When rhombohedral MnO (space group #166) (-3% biaxial strain in the (0001) plane, other dimensions held) is calculated with rigid-ion Morse (force field) (remark: doubtful), the strain-induced change in total energy is 20.53 meV/atom and the average in-plane stress (σxx + σyy)/2 (tensile > 0) is -10.74 GPa. We ran optB86b-vdW on orthorhombic Pb₂TiZrO₆ (space group #38) (remark: doubtful) and found that its electron effective mass m* is 1.00 mₑ. We ran DFT (LDA) on MoSeS (space group C2/m) (+1% biaxial strain in the (100) plane) and found that its average volume per atom is 19 Å³/atom. We ran DFT-PBE on orthorhombic NaCuH₂Se₂ (space group #49) and found that its electron effective mass m* is 0.24 mₑ. Measurements on ZnS (P63mc) find a volume of 19.81 Å³/atom (diffraction). When wurtzite ZnS (space group #186) is calculated with DFT-PBEsol, the average volume per atom is 19 Å³/atom. We ran PBE+U on orthorhombic GdAu₂Sn₄ (space group #62) and found that its average volume per atom is 25 Å³/atom. We ran DFT (LDA) on trigonal Al₃NPAs (space group #156) (remark: doubtful: it includes the strain energy of another functional's geometry) and found that its E_f is -0.6 eV atom⁻¹. When monoclinic Ge₂SiC (space group #8) is calculated with WC (remark: doubtful: it includes the strain energy of another functional's geometry), the E_f is 0.5 eV atom⁻¹. When orthorhombic Ge₂SnSiO₈ (space group #47) is calculated with SevenNet-0 (machine-learned potential), the E_f is -1.8 eV atom⁻¹. When tetragonal MnFePd₆ (space group #123) (on the lattice of MnFeNi6) is calculated with DFT-PBE, the magnetic moment per atom is 1.0 Bohr magnetons per atom. We ran LAK on cubic LaAlO₃ (+4.5% biaxial strain in the (111) plane) (remark: without LO-TO splitting) and found that its highest optical phonon frequency at Γ is 589 cm-1. Experiment gives GaAs (F-43m) a volume of 22.59 Å³/atom (diffraction). We ran bond-order (force field) on GaAs and found that its average volume per atom is 23 Å³/atom. We ran Stillinger-Weber (force field) on Zn2SeTe (space group P3m1) (remark: without LO-TO splitting) and found that its highest optical phonon frequency at Γ is 314 cm-1. When trigonal ScAlN₂ (space group #156) is calculated with GW (G₀W₀@PBE), the theoretical smallest direct gap is 4.332 eV. When cubic SiSn (space group #225) is calculated with PW91, the polycrystalline P-wave velocity is 4.223 km/s, the shear sound speed (polycrystalline) is 2.099 km/s and the Debye temperature from elastic wave velocities is 246.1 K. When monoclinic Ge₂Sc₂S₂Te₃ (space group #8) (at 6 GPa) is calculated with r2SCAN+rVV10, the theoretical bandgap energy is 0.4 eV. We ran PBE+D3(BJ) on monoclinic AlB₅N₃P₃ (space group #8) (-2.4% biaxial strain in the (001) plane, other dimensions held) and found that its strain-induced change in total energy is 12.87 meV/atom and its average in-plane stress (σxx + σyy)/2 (tensile > 0) is -7.403 GPa. When hexagonal ZrNbN₂ (space group #187) (+1% biaxial strain in the (0001) plane) is calculated with DFT (r2SCAN), the theoretical bandgap energy is 0.0 eV. When monoclinic TiNb₇N₈ (space group #10) is calculated with DFT-PBE (remark: doubtful: it includes the strain energy of another functional's geometry), the E_f is -1.1 eV atom⁻¹. We ran DFT (LDA) on ZrSnSe4 (space group P2/m) (remark: doubtful: it includes the strain energy of another functional's geometry) and found that its E_f is -0.8 eV atom⁻¹. We ran DFT-PBEsol on tetragonal RbCdSb (space group #129) and found that its lowest Γ-point phonon frequency excluding acoustic modes (imaginary reported as negative) is 37.68 cm-1. We ran DFT (LDA) on monoclinic Ta₂Nb₃TiC₆ (space group #6) (-3.6% uniaxial strain along [010], other dimensions held) and found that its theoretical bandgap energy is 0.0 eV. As measured, Al0.5In0.5N (alloy, wurtzite, P63mc) has an optical gap of 2.56 eV (film, sputtered on sapphire, degenerate n-type 10^20-10^21 cm-3, Burstein-Moss shifted). When rhombohedral InAlN₂ (space group #160) (at 8 GPa) is calculated with DFT-PBEsol, the theoretical smallest direct gap is 0.955 eV. Measurements on BiSb3Te6 (alloy, R-3m) find a band gap of 0.17 eV (FTIR absorption edge). When BiSb3Te6 (space group C2/m) is calculated with r2SCAN+D4 (remark: doubtful: the gap is so narrow that the bands may be crossed or inverted), the theoretical bandgap energy is 0.1 eV.